Relaxed structures from a DFT study of interstitial Mn in Cu2O (Pn-3m)

They can include metastable forms and reference structures, such as a clean host or a free molecule. Learned potentials proposed many of the starting structures, and made any amorphous part.

A periodic cell (Cu36MnO18, atomic moments summing to 3 μB), relaxed in r2SCAN with forces of up to 0.18 eV/Å left:
55
Lattice="0 -4.2466 -8.4931 -8.4931 0 4.2466 -4.2466 8.4931 0" pbc="T T T"
O -3.433 1.194 -7.246
Cu -4.045 -2.024 -6.631
Cu -6.325 4.3 -6.374
Cu -4.469 2.222 -6.141
Cu -2.295 0.223 -5.972
O -5.201 -1.104 -5.489
O -1.112 -1.133 -5.427
O -9.561 3.011 -5.16
O -5.524 3.269 -5.07
Cu -6.215 -2.186 -4.386
Cu -8.47 -0.229 -4.415
Cu -2.137 -2.148 -4.299
Cu -4.263 -0.072 -4.261
Cu -6.59 2.073 -4.159
Cu -2.249 2.076 -4.22
Cu -8.525 4.176 -4.195
Cu -4.282 4.228 -4.105
Cu -10.782 2.222 -4.042
O -7.332 -3.17 -3.288
O -7.633 0.902 -3.198
O -7.464 5.316 -3.231
O -3.24 0.963 -3.118
Cu -8.542 -2.14 -2.317
Cu -4.288 -2.134 -2.164
Cu -2.106 -0.171 -2.196
Cu -6.454 -0.096 -2.191
Cu -8.638 2.005 -2.109
Cu -6.448 4.245 -2.144
Cu -10.614 4.258 -2.139
Cu -4.202 6.246 -2.07
Cu -4.08 2.192 -1.992
O -5.339 -1.078 -1.095
O -5.335 3.246 -1.103
O -9.654 3.122 -1.047
O -5.281 7.339 -1.05
Mn -1.824 1.855 -0.35
Cu -8.4 -0.223 -0.154
Cu -6.239 1.975 -0.156
Cu -4.171 -0.011 -0.132
Cu -8.574 4.233 -0.054
Cu -10.567 6.29 0
Cu -6.478 6.391 0
Cu -4.777 4.533 0.141
Cu -2.512 3.965 0.229
O -7.118 0.68 0.799
O -3.011 1.027 0.868
O -7.511 5.265 1.045
O -11.577 5.224 1.123
Cu -8.173 1.707 1.866
Cu -10.487 3.992 1.999
Cu -6.204 -0.258 2.071
Cu -6.402 4.215 2.097
Cu -8.559 6.201 2.217
O -9.195 2.875 2.78
Cu -12.646 8.421 4.206

A periodic cell (Cu36MnO18, charge +2, atomic moments summing to 4.8 μB), relaxed in r2SCAN:
55
Lattice="0 -4.2466 -8.4931 -8.4931 0 4.2466 -4.2466 8.4931 0" pbc="T T T"
O -3.267 1.129 -7.405
Cu -4.249 -2.13 -6.376
Cu -4.352 2.133 -6.306
Cu -6.447 4.214 -6.311
Cu -2.29 0.075 -6.175
O -1.164 -1.138 -5.362
O -5.256 -1.027 -5.314
O -9.539 3.172 -5.295
O -5.404 3.17 -5.234
Cu -8.212 -0.206 -4.413
Cu -6.341 -2.11 -4.296
Cu -2.112 2.055 -4.29
Cu -2.145 -2.199 -4.238
Cu -4.188 -0.014 -4.2
Cu -6.432 2.071 -4.197
Cu -8.466 4.212 -4.231
Cu -4.279 4.212 -4.237
Cu -10.732 2.408 -4.119
O -7.48 -3.153 -3.286
O -7.476 0.963 -3.188
O -3.071 0.988 -3.123
O -7.4 5.231 -3.144
Cu -8.578 -2.146 -2.208
Cu -8.573 2.042 -2.187
Cu -10.688 4.262 -2.205
Cu -2.049 -0.166 -2.116
Cu -6.373 -0.06 -2.149
Cu -4.159 2.05 -2.086
Cu -6.341 4.149 -2.111
Cu -4.192 6.228 -2.1
Cu -8.479 6.299 -2.129
O -9.641 3.145 -1.177
O -5.305 -1.121 -1.11
O -5.266 3.096 -1.06
O -5.287 7.243 -1.018
Mn -1.997 1.715 -0.169
Cu -8.51 -0.129 -0.1
Cu -6.345 1.993 -0.078
Cu -8.555 4.159 -0.085
Cu -10.62 6.316 -0.065
Cu -4.285 -0.079 -0.001
Cu -6.423 6.219 0.017
Cu -4.24 8.407 -0.038
Cu -4.529 4.303 0.135
O -7.391 0.887 0.937
O -11.635 5.237 1.009
O -3.236 0.994 1.067
O -7.539 5.19 1.062
Cu -10.466 4.019 1.755
Cu -8.414 1.977 1.985
Cu -6.334 -0.097 2.06
Cu -6.39 4.206 2.113
Cu -8.553 6.272 2.151
O -9.479 3.038 3.063
Cu -10.621 4.286 4.131

A periodic cell (Cu80MnO40, charge +1, atomic moments summing to 3.9 μB), relaxed in r2SCAN:
121
Lattice="4.2466 8.4931 8.4931 8.4931 -4.2466 8.4931 4.2466 8.4931 -8.4931" pbc="T T T"
Cu 6.388 10.638 -4.277
Cu 6.422 6.434 -4.204
O 5.345 9.55 -3.229
O 5.4 5.357 -3.121
Cu 6.386 8.475 -2.166
Cu 2.183 4.246 -2.136
Cu 6.446 4.244 -2.102
Cu 4.26 6.359 -2.072
Cu 8.556 6.391 -2.095
Cu 6.422 12.67 -2.119
Cu 8.555 10.55 -2.019
O 3.242 3.194 -1.054
O 7.453 7.464 -1.069
O 7.451 11.63 -1.009
Mn 10.98 6.133 -0.342
Cu 8.614 4.255 -0.06
Cu 2.198 2.103 -0.003
Cu 6.436 2.146 0.007
Cu 4.319 4.248 0.001
Cu 6.412 6.381 -0.015
Cu 6.298 10.62 0.021
Cu 8.465 12.753 0.044
Cu 10.383 8.352 0.16
Cu 8.07 8.746 0.16
Cu 10.476 10.828 0.183
O 9.747 5.358 0.887
O 1.072 1.048 1.008
O 5.347 1.133 1.089
O 5.402 5.29 1.06
O 5.252 9.512 1.063
O 9.522 13.824 1.109
O 9.375 9.733 1.24
Cu 8.675 6.463 1.932
Cu 2.144 0.051 2.129
Cu 8.484 2.131 2.09
Cu 4.253 2.18 2.127
Cu 6.417 4.206 2.144
Cu 10.674 4.278 2.055
Cu 4.247 6.313 2.06
Cu 12.755 6.396 2.059
Cu 6.363 8.448 2.096
Cu 8.46 14.901 2.148
Cu 10.594 12.78 2.189
Cu 8.351 10.854 2.265
Cu 10.494 8.752 2.493
O 7.551 7.402 3.065
O 11.684 7.453 3.135
O 3.211 -0.971 3.227
O 7.434 3.121 3.228
O 3.162 3.244 3.158
O 11.632 3.212 3.203
O 11.666 11.7 3.234
O 7.297 11.906 3.33
Cu 6.549 6.261 4.124
Cu 4.328 8.239 4.074
Cu 8.496 -0.016 4.206
Cu 4.317 4.209 4.211
Cu 8.537 4.192 4.234
Cu 12.74 4.253 4.235
Cu 10.671 6.346 4.196
Cu 8.549 8.437 4.232
Cu 12.757 8.448 4.243
Cu 6.454 10.518 4.186
Cu 4.31 0.018 4.326
Cu 6.405 2.057 4.332
Cu 10.58 2.137 4.267
Cu 10.619 10.634 4.319
Cu 12.763 12.735 4.288
Cu 8.494 12.844 4.359
O 5.633 9.103 5.031
O 5.487 5.211 5.216
O 9.552 1.018 5.309
O 9.625 5.266 5.253
O 9.573 9.509 5.342
O 13.836 9.475 5.322
O 13.855 13.759 5.365
O 5.404 0.983 5.451
Cu 6.604 -0.209 6.225
Cu 4.4 6.232 6.286
Cu 12.766 6.33 6.347
Cu 6.592 8.23 6.33
Cu 14.971 12.589 6.263
Cu 8.484 2.035 6.421
Cu 6.442 4.154 6.374
Cu 10.617 4.183 6.362
Cu 8.609 6.284 6.402
Cu 10.645 8.453 6.401
Cu 8.55 10.61 6.399
Cu 12.805 10.575 6.371
O 7.881 -1.35 7.02
O 16.075 11.551 7.328
O 11.701 7.358 7.435
O 11.768 11.666 7.427
O 7.432 3.098 7.504
O 11.614 3.105 7.473
O 7.594 7.307 7.553
Cu 8.618 -0.189 8.304
Cu 4.407 8.369 8.399
Cu 14.945 10.573 8.404
Cu 10.514 2.036 8.499
Cu 8.476 4.21 8.532
Cu 12.664 4.2 8.513
Cu 10.617 6.331 8.512
Cu 12.75 8.469 8.454
Cu 6.414 6.329 8.564
Cu 8.582 8.485 8.557
O 9.39 0.985 9.522
O 13.778 9.618 9.454
O 9.492 5.334 9.574
Cu 10.535 0.003 10.584
Cu 8.395 2.087 10.624
Cu 10.547 4.226 10.582
Cu 12.691 6.339 10.602
Cu 10.62 8.518 10.629
Cu 14.775 8.625 10.636
Cu 8.477 6.417 10.661
O 11.586 3.081 11.567
O 11.651 7.407 11.67
Cu 10.594 2.038 12.702
Cu 10.591 6.323 12.711
Cu 13.095 5.936 14.572

A periodic cell (Cu80MnO40, charge +2, atomic moments summing to 4.8 μB), relaxed in r2SCAN with forces of up to 0.11 eV/Å left:
121
Lattice="4.2466 8.4931 8.4931 8.4931 -4.2466 8.4931 4.2466 8.4931 -8.4931" pbc="T T T"
Cu 6.369 10.657 -4.263
Cu 6.328 6.322 -4.115
O 5.219 9.623 -3.27
O 5.23 5.324 -2.953
Cu 4.22 7.105 -2.958
Cu 6.508 4.187 -2.175
Cu 8.483 6.396 -2.165
Cu 6.307 8.542 -2.231
Cu 8.516 10.629 -2.152
Cu 6.4 12.747 -2.135
O 7.414 7.517 -1.158
O 3.292 3.432 -1.084
Mn 4.241 5.318 -1.086
O 7.46 11.684 -1.067
Cu 2.177 2.275 -0.103
Cu 10.601 6.454 -0.102
Cu 4.232 8.412 -0.083
Cu 8.483 8.556 -0.069
Cu 0.068 0.072 -0.047
Cu 8.434 4.24 -0.049
Cu 6.493 6.416 0.015
Cu 6.353 10.623 -0.048
Cu 10.605 10.62 0.004
Cu 8.504 12.749 0.013
Cu 4.303 3.451 0.691
O 5.208 5.287 0.799
O 9.451 5.434 0.912
O 1.174 1.146 0.973
O 5.271 9.523 0.958
O 5.301 0.882 1.136
O 9.532 9.564 1.062
O 9.58 13.806 1.077
Cu 6.341 4.34 1.972
Cu 10.513 4.379 1.965
Cu 4.276 6.338 2.033
Cu 12.776 6.409 2.03
Cu 8.417 6.451 2.039
Cu 6.349 8.501 2.049
Cu 8.486 14.921 2.041
Cu 2.123 0.006 2.095
Cu 8.438 2.207 2.125
Cu 2.193 4.205 2.14
Cu 10.602 8.492 2.107
Cu 8.511 10.67 2.123
Cu 10.612 12.74 2.165
Cu 4.272 1.84 2.357
O 11.628 3.325 2.973
O 7.37 3.329 3.139
O 11.685 7.416 3.135
O 3.081 -1.117 3.229
O 3.285 3.167 3.219
O 7.416 7.5 3.17
O 11.663 11.659 3.222
O 7.481 11.774 3.18
Cu 12.687 4.528 3.921
Cu 10.626 2.277 4.131
Cu 4.204 -0.039 4.238
Cu 8.547 0.053 4.219
Cu 6.364 2.196 4.206
Cu 8.492 4.315 4.229
Cu 6.38 6.415 4.239
Cu 10.624 6.37 4.233
Cu 4.298 8.502 4.219
Cu 12.732 8.49 4.216
Cu 6.421 10.693 4.234
Cu 4.303 4.271 4.293
Cu 8.494 8.529 4.253
Cu 10.611 10.595 4.293
Cu 12.719 12.72 4.289
Cu 8.523 12.799 4.301
O 5.297 1.078 5.226
O 9.594 1.191 5.222
O 9.643 5.252 5.335
O 5.343 5.366 5.337
O 13.822 9.539 5.275
O 5.357 9.596 5.266
O 13.806 13.779 5.327
O 9.54 9.554 5.374
Cu 8.571 -2.052 6.333
Cu 10.49 -0.028 6.293
Cu 6.387 0.057 6.303
Cu 8.505 2.17 6.344
Cu 6.399 8.514 6.332
Cu 10.658 4.112 6.395
Cu 6.398 4.272 6.38
Cu 8.544 6.324 6.357
Cu 4.254 6.404 6.401
Cu 12.699 6.411 6.358
Cu 10.603 8.456 6.403
Cu 12.754 10.54 6.392
Cu 8.496 10.682 6.394
Cu 14.887 12.739 6.393
O 7.47 -0.993 7.365
O 11.774 2.945 7.37
O 7.438 3.183 7.446
O 7.431 7.396 7.367
O 11.655 7.407 7.493
O 11.65 11.547 7.476
O 15.94 11.704 7.485
Cu 8.52 0.016 8.487
Cu 10.479 2.191 8.505
Cu 8.525 4.205 8.525
Cu 10.603 6.318 8.544
Cu 6.375 6.375 8.481
Cu 8.472 8.39 8.503
Cu 12.733 8.473 8.541
Cu 14.839 10.637 8.513
Cu 10.588 10.492 8.571
O 9.569 1.026 9.619
O 9.539 5.274 9.629
O 13.752 9.599 9.585
Cu 10.646 4.197 10.635
Cu 12.764 6.326 10.589
Cu 14.871 8.56 10.617
Cu 8.491 2.091 10.672
Cu 8.421 6.311 10.672
Cu 10.67 8.378 10.684
O 11.76 3.142 11.66
O 11.77 7.364 11.742
Cu 10.671 2.11 12.736
Cu 10.647 6.331 12.767

A periodic cell (Cu36MnO18, charge +1, atomic moments summing to 3.9 μB), relaxed in r2SCAN:
55
Lattice="0 -4.2466 -8.4931 -8.4931 0 4.2466 -4.2466 8.4931 0" pbc="T T T"
Cu -4.211 4.201 -8.442
O -3.195 1.092 -7.486
Cu -2.061 -0.122 -6.654
Cu -4.166 -2.12 -6.298
Cu -4.216 2.076 -6.314
Cu -6.292 4.151 -6.251
O -1.051 -1.13 -5.356
O -9.584 3.202 -5.363
O -5.28 -1.03 -5.323
O -5.279 3.052 -5.169
Cu -2.002 -2.489 -4.365
Cu -6.34 -2.118 -4.314
Cu -8.61 -0.033 -4.275
Cu -10.65 2.15 -4.308
Cu -8.512 4.175 -4.246
Cu -4.238 4.257 -4.237
Mn -1.991 0.007 -4.139
Cu -4.503 0.153 -4.112
Cu -6.404 2.01 -4.147
O -7.38 -3.166 -3.238
O -7.408 5.168 -3.18
O -7.516 0.935 -3.145
O -3.158 1.123 -3.09
Cu -10.567 4.267 -2.193
Cu -8.373 6.348 -2.153
Cu -4.289 6.455 -2.183
Cu -8.406 -2.131 -2.145
Cu -6.318 -0.045 -2.14
Cu -8.548 2.032 -2.081
Cu -6.394 4.148 -2.065
Cu -4.273 2.122 -2.025
Cu -2.201 0.186 -1.661
O -5.123 -1.003 -1.109
O -9.554 3.222 -1.099
O -5.351 3.135 -0.96
O -5.302 7.381 -0.954
Cu -8.005 -0.155 -0.215
Cu -10.521 6.459 -0.097
Cu -2.174 2.144 0.049
Cu -8.51 4.277 -0.031
Cu -4.287 4.257 0.019
Cu -4.13 0.009 0.076
Cu -6.439 2.132 0.112
Cu -10.754 2.507 0.135
Cu -6.363 6.318 0.081
O -11.699 5.478 0.932
O -7.532 1.09 1.134
O -7.473 5.278 1.099
O -3.079 1.021 1.204
Cu -10.74 4.357 2.043
Cu -6.406 0.062 2.14
Cu -8.655 2.155 2.126
Cu -6.409 4.211 2.135
Cu -8.523 6.366 2.117
O -9.747 3.248 3.134

A periodic cell (Cu36MnO18, charge +2, atomic moments summing to 4.8 μB), relaxed in r2SCAN:
55
Lattice="0 -4.2466 -8.4931 -8.4931 0 4.2466 -4.2466 8.4931 0" pbc="T T T"
O -3.177 0.997 -7.515
Cu -2.251 -0.306 -6.456
Cu -4.477 1.931 -6.491
Cu -4.219 -2.132 -6.385
Cu -6.343 4.198 -6.369
O -5.297 -1.066 -5.352
O -1.068 -1.098 -5.279
O -5.34 3.067 -5.331
O -9.583 3.211 -5.303
Cu -4.248 4.173 -4.357
Cu -6.387 -2.093 -4.295
Cu -8.588 0.023 -4.279
Cu -4.19 -0.033 -4.3
Cu -6.417 2.032 -4.265
Cu -2.139 -2.161 -4.223
Cu -8.548 4.196 -4.149
O -7.452 -3.145 -3.234
O -7.49 1.009 -3.182
O -3.106 1.002 -3.228
O -7.453 5.286 -3.145
Mn -10.426 2.227 -2.443
Cu -4.196 2.049 -2.189
Cu -4.279 6.302 -2.247
Cu -8.52 -2.134 -2.136
Cu -4.224 -2.086 -2.101
Cu -6.371 0 -2.136
Cu -2.056 -0.044 -2.138
Cu -6.347 4.23 -2.131
Cu -10.477 4.687 -2.001
Cu -8.006 2.282 -1.912
O -5.257 -0.983 -1.059
O -5.27 3.115 -1.149
O -9.516 3.264 -1.075
O -5.244 7.365 -1.093
Cu -4.228 4.219 -0.135
Cu -10.605 6.426 -0.069
Cu -8.487 0.03 -0.041
Cu -4.185 0.037 0.025
Cu -6.317 2.121 -0.008
Cu -2.104 2.128 -0.022
Cu -8.444 4.314 0.005
Cu -6.329 6.369 0.006
Cu -10.503 2.207 0.159
O -11.691 5.295 0.895
O -7.426 1.091 1.035
O -3.109 1.072 1.091
O -7.416 5.363 1.093
Cu -10.666 4.215 1.988
Cu -6.358 0.04 2.102
Cu -8.512 2.147 2.082
Cu -6.367 4.259 2.115
Cu -8.485 6.42 2.148
O -9.609 3.206 3.109
Cu -10.854 6.146 3.625
Cu -12.672 8.436 4.211

A periodic cell (Cu36MnO18, charge +1, atomic moments summing to 3.9 μB), relaxed in r2SCAN with forces of up to 0.13 eV/Å left:
55
Lattice="0 -4.2466 -8.4931 -8.4931 0 4.2466 -4.2466 8.4931 0" pbc="T T T"
O -3.216 1.138 -7.396
Cu -4.217 -2.015 -6.363
Cu -2.09 0.054 -6.406
Cu -6.354 0.019 -6.26
Cu -4.338 2.113 -6.318
Cu -6.41 4.298 -6.341
O -9.673 3.291 -5.462
O -0.987 -1.051 -5.406
O -5.477 3.116 -5.278
O -5.29 -1.053 -5.214
Cu -11.043 2.256 -4.504
Cu -8.58 4.662 -4.548
Cu -2.048 -2.079 -4.306
Cu -6.318 -2.172 -4.168
Cu -4.202 0.044 -4.211
Cu -4.401 4.161 -4.216
Cu -12.729 4.266 -4.188
Cu -8.251 -0.048 -4.029
Cu -6.27 1.969 -4.046
Cu -8.756 2.397 -3.953
O -7.34 5.302 -3.286
O -3.165 1.138 -3.163
O -7.302 -3.311 -3.101
O -6.986 0.695 -2.85
Cu -10.39 4.055 -2.194
Cu -6.345 4.211 -2.16
Cu -8.384 -2.21 -2.092
Cu -2.132 0.076 -2.077
Cu -4.199 2.175 -2.054
Cu -4.364 6.425 -2.129
Cu -8.315 6.197 -2.021
Cu -5.998 -0.355 -1.765
Mn -8.128 1.802 -1.81
O -9.351 3.042 -1.038
O -5.308 3.196 -0.998
O -5.358 7.501 -1.003
O -4.991 -1.421 -0.691
Cu -10.552 2.125 0.005
Cu -2.038 2.298 0.034
Cu -8.542 -0.064 0.091
Cu -4.076 -0.029 0.114
Cu -8.396 4.191 0.053
Cu -4.255 4.285 0.051
Cu -10.613 6.181 0.141
Cu -6.358 6.38 0.072
Cu -6.327 2.184 0.16
O -7.611 1.204 1.075
O -3.108 1.217 1.063
O -11.861 5.244 1.098
O -7.403 5.301 1.142
Cu -8.553 6.444 2.013
Cu -6.558 0.134 2.099
Cu -8.556 2.301 2.21
Cu -10.685 4.345 2.214
O -9.487 3.45 3.298

A periodic cell (Cu36MnO18, charge +2, net moment 5 μB), relaxed in HSE06:
55
Lattice="0 -4.2466 -8.4931 -8.4931 0 4.2466 -4.2466 8.4931 0" pbc="T T T"
O -3.196 1.167 -7.495
Cu -2.219 0.014 -6.454
Cu -4.256 -2.03 -6.448
Cu -4.293 2.144 -6.368
Cu -6.387 4.261 -6.385
O -0.934 -0.822 -5.381
O -9.617 3.367 -5.416
O -5.34 -1.022 -5.34
O -5.399 3.145 -5.284
Cu -8.492 4.553 -4.532
Cu -2.055 -1.958 -4.395
Cu -10.626 2.268 -4.305
Cu -6.361 -2.099 -4.228
Cu -8.431 0.045 -4.158
Cu -4.268 -0.003 -4.231
Cu -2.252 2.123 -4.225
Cu -12.705 4.247 -4.166
Cu -4.277 4.163 -4.231
Cu -6.398 2.088 -4.133
O -7.368 5.438 -3.35
O -7.357 -3.194 -3.113
O -3.171 0.975 -3.107
O -7.471 1.098 -2.945
Cu -8.505 2.876 -2.909
Cu -6.377 4.316 -2.247
Cu -8.447 6.36 -2.155
Cu -8.414 -2.057 -2.112
Cu -2.065 -0.078 -2.057
Cu -6.223 -0.049 -2.126
Cu -4.237 2.102 -2.109
Cu -10.588 4.14 -2.08
Cu -4.237 6.146 -1.908
Mn -8.491 1.097 -1.094
O -9.493 2.966 -1.098
O -5.304 3.267 -1.149
O -5.279 -1.173 -1.002
O -5.259 7.364 -0.96
Cu -4.232 -0.016 0.005
Cu -6.266 2.204 0
Cu -2.053 2.151 0.012
Cu -8.54 4.177 -0.03
Cu -4.249 4.291 -0.026
Cu -6.431 6.346 0.047
Cu -10.627 6.272 0.055
Cu -8.464 -0.73 0.668
O -7.554 1.107 0.807
O -3.178 1.111 1.033
O -11.699 5.198 1.12
O -7.555 5.295 1.064
Cu -6.437 0.14 1.958
Cu -8.476 2.137 2.066
Cu -6.443 4.267 2.109
Cu -8.572 6.439 2.094
Cu -10.551 4.198 2.166
O -9.431 3.199 3.233

A periodic cell (Cu36MnO18, charge +1, net moment 4 μB), relaxed in HSE06 with forces of up to 0.12 eV/Å left:
55
Lattice="0 -4.2466 -8.4931 -8.4931 0 4.2466 -4.2466 8.4931 0" pbc="T T T"
O -3.387 1.189 -7.272
Cu -4.134 -2.094 -6.534
Cu -6.432 4.25 -6.355
Cu -4.442 2.227 -6.196
Cu -2.285 0.171 -6.044
O -5.229 -1.102 -5.406
O -1.125 -1.125 -5.369
O -9.536 3.037 -5.2
O -5.503 3.253 -5.126
Cu -8.407 -0.2 -4.404
Cu -6.29 -2.171 -4.335
Cu -2.153 -2.169 -4.283
Cu -4.268 -0.04 -4.23
Cu -6.522 2.065 -4.159
Cu -2.176 2.079 -4.225
Cu -8.509 4.196 -4.228
Cu -4.284 4.235 -4.158
Cu -10.737 2.247 -4.062
O -7.422 -3.179 -3.264
O -7.575 0.917 -3.189
O -7.475 5.309 -3.215
O -3.194 0.996 -3.13
Cu -8.514 -2.15 -2.189
Cu -2.1 -0.167 -2.2
Cu -6.423 -0.089 -2.167
Cu -6.438 4.236 -2.16
Cu -8.597 2.025 -2.127
Cu -4.256 2.13 -2.13
Cu -10.661 4.256 -2.132
Cu -4.186 6.241 -2.088
Cu -8.531 6.344 -2.15
O -5.336 -1.108 -1.087
O -9.637 3.131 -1.084
O -5.338 3.226 -1.116
O -5.283 7.321 -1.069
Mn -1.854 1.836 -0.304
Cu -8.419 -0.2 -0.108
Cu -4.22 -0.057 -0.07
Cu -6.266 1.998 -0.145
Cu -8.519 4.185 -0.062
Cu -10.589 6.279 -0.012
Cu -6.457 6.364 -0.006
Cu -2.454 4.049 0.117
Cu -4.737 4.479 0.142
O -7.149 0.726 0.828
O -3.082 1.028 0.902
O -7.476 5.24 1.043
O -11.585 5.202 1.101
Cu -8.182 1.807 1.847
Cu -10.42 4.046 1.948
Cu -6.215 -0.212 2.082
Cu -6.39 4.195 2.113
Cu -8.511 6.249 2.173
O -9.222 2.905 2.84
Cu -12.664 8.388 4.205

A periodic cell (Cu36MnO18, net moment 3 μB), relaxed in HSE06:
55
Lattice="0 -4.2466 -8.4931 -8.4931 0 4.2466 -4.2466 8.4931 0" pbc="T T T"
O -3.41 1.211 -7.252
Cu -4.086 -2.084 -6.604
Cu -6.368 4.265 -6.374
Cu -4.45 2.243 -6.166
Cu -2.277 0.207 -5.971
O -5.222 -1.121 -5.477
O -1.101 -1.14 -5.387
O -9.546 3.029 -5.188
O -5.501 3.271 -5.089
Cu -6.252 -2.186 -4.372
Cu -8.457 -0.23 -4.396
Cu -2.14 -2.165 -4.298
Cu -4.288 -0.067 -4.279
Cu -2.203 2.07 -4.204
Cu -8.511 4.191 -4.231
Cu -6.529 2.07 -4.146
Cu -10.759 2.224 -4.07
Cu -4.273 4.239 -4.118
O -7.328 -3.198 -3.262
O -7.598 0.913 -3.206
O -3.24 0.955 -3.166
O -7.481 5.325 -3.235
Cu -8.532 -2.166 -2.273
Cu -4.296 -2.141 -2.163
Cu -6.439 -0.092 -2.191
Cu -2.109 -0.15 -2.209
Cu -6.464 4.256 -2.162
Cu -8.606 2.009 -2.116
Cu -10.61 4.236 -2.116
Cu -4.191 6.267 -2.082
Cu -4.118 2.172 -2.006
O -5.349 -1.101 -1.101
O -5.378 3.262 -1.109
O -5.286 7.351 -1.067
O -9.626 3.108 -1.043
Mn -1.874 1.846 -0.346
Cu -6.272 2.001 -0.158
Cu -8.4 -0.222 -0.124
Cu -4.21 -0.04 -0.117
Cu -8.536 4.193 -0.029
Cu -10.586 6.28 -0.011
Cu -6.468 6.399 -0.008
Cu -4.755 4.533 0.125
Cu -2.499 3.983 0.249
O -7.133 0.71 0.812
O -3.051 0.992 0.871
O -7.483 5.268 1.043
O -11.578 5.223 1.124
Cu -8.18 1.767 1.844
Cu -10.484 4.009 2.018
Cu -6.208 -0.222 2.077
Cu -6.404 4.197 2.093
Cu -8.526 6.239 2.19
O -9.214 2.872 2.817
Cu -12.665 8.43 4.212

A periodic cell (Cu36MnO18, net moment 5 μB), relaxed in HSE06 with forces of up to 0.11 eV/Å left:
55
Lattice="0 -4.2466 -8.4931 -8.4931 0 4.2466 -4.2466 8.4931 0" pbc="T T T"
O -3.42 1.239 -7.221
Cu -4.115 -2.089 -6.56
Cu -6.432 4.224 -6.327
Cu -4.456 2.26 -6.14
Cu -2.279 0.217 -5.99
O -5.234 -1.112 -5.428
O -1.111 -1.142 -5.389
O -9.536 3.04 -5.194
O -5.51 3.28 -5.057
Cu -6.288 -2.183 -4.356
Cu -8.453 -0.21 -4.418
Cu -2.147 -2.163 -4.298
Cu -4.29 -0.043 -4.247
Cu -2.192 2.089 -4.2
Cu -8.52 4.204 -4.228
Cu -6.539 2.075 -4.132
Cu -10.741 2.22 -4.065
Cu -4.271 4.264 -4.129
O -7.39 -3.195 -3.262
O -7.602 0.919 -3.196
O -7.48 5.324 -3.231
O -3.226 0.991 -3.131
Cu -8.508 -2.155 -2.225
Cu -4.299 -2.144 -2.173
Cu -2.115 -0.173 -2.23
Cu -6.439 -0.084 -2.199
Cu -6.456 4.25 -2.163
Cu -8.602 2.025 -2.109
Cu -4.203 2.175 -2.096
Cu -10.642 4.242 -2.116
Cu -4.184 6.268 -2.086
O -5.356 -1.106 -1.12
O -5.342 3.261 -1.123
O -5.291 7.351 -1.077
O -9.628 3.131 -1.048
Mn -1.832 1.77 -0.323
Cu -6.249 2 -0.177
Cu -8.399 -0.229 -0.129
Cu -4.23 -0.09 -0.081
Cu -8.521 4.198 -0.036
Cu -10.584 6.277 -0.028
Cu -6.465 6.397 -0.008
Cu -4.757 4.548 0.134
Cu -2.494 3.987 0.184
O -7.1 0.689 0.775
O -3.097 0.953 0.92
O -7.474 5.266 1.042
O -11.573 5.233 1.108
Cu -8.125 1.776 1.792
Cu -10.441 4.036 2.003
Cu -6.197 -0.224 2.067
Cu -6.396 4.2 2.104
Cu -8.523 6.238 2.187
O -9.162 2.846 2.775
Cu -12.634 8.373 4.207

A periodic cell (Cu36MnO18, charge +3), relaxed in HSE06 with forces of up to 0.17 eV/Å left:
55
Lattice="0 -4.2466 -8.4931 -8.4931 0 4.2466 -4.2466 8.4931 0" pbc="T T T"
O -3.145 0.883 -7.477
Cu -6.154 4.271 -6.544
Cu -4.173 -2.041 -6.411
Cu -2.039 -0.15 -6.39
Cu -4.134 2.051 -6.447
O -5.265 -0.907 -5.441
O -5.17 3.188 -5.408
O -1.039 -1.263 -5.288
O -9.564 3.398 -4.952
Cu -7.491 3.994 -4.618
Cu -6.34 -1.963 -4.38
Cu -8.417 -0.072 -4.372
Cu -4.131 0.094 -4.353
Cu -6.167 1.982 -4.392
Cu -10.653 2.018 -4.282
Cu -2.365 -2.093 -4.188
Cu -12.616 4.256 -4.217
Cu -4.496 4.311 -4.086
O -7.272 0.937 -3.339
O -3.042 1.208 -3.342
Mn -9.615 4.302 -3.278
O -7.033 -3.282 -3.226
O -7.93 5.286 -3.153
Cu -8.348 2.014 -2.298
Cu -4.211 2.187 -2.258
Cu -8.317 -2.181 -2.176
Cu -2.137 0.103 -2.16
Cu -6.602 4.324 -2.152
Cu -6.342 -0.025 -2.083
Cu -4.446 6.463 -1.992
Cu -4.367 -1.975 -1.933
O -9.484 3.33 -1.582
O -5.394 3.227 -1.249
Cu -11.133 4.461 -1.217
O -5.441 7.572 -0.924
O -5.426 -0.983 -0.806
Cu -10.45 2.148 -0.329
Cu -8.583 4.315 -0.172
Cu -6.39 2.135 -0.128
Cu -2.032 2.144 -0.08
Cu -4.306 4.191 -0.093
Cu -8.517 -0.057 -0.047
Cu -6.546 6.432 0.045
Cu -4.254 0.085 0.126
Cu -10.782 6.462 0.224
O -7.384 1.018 0.973
O -3.064 1.132 1.062
O -7.677 5.38 1.081
O -11.89 5.367 1.215
Cu -8.45 2.127 1.978
Cu -6.444 4.327 1.997
Cu -10.683 4.286 2.116
Cu -6.33 0.113 2.227
Cu -8.592 6.489 2.305
O -9.521 3.19 3.03
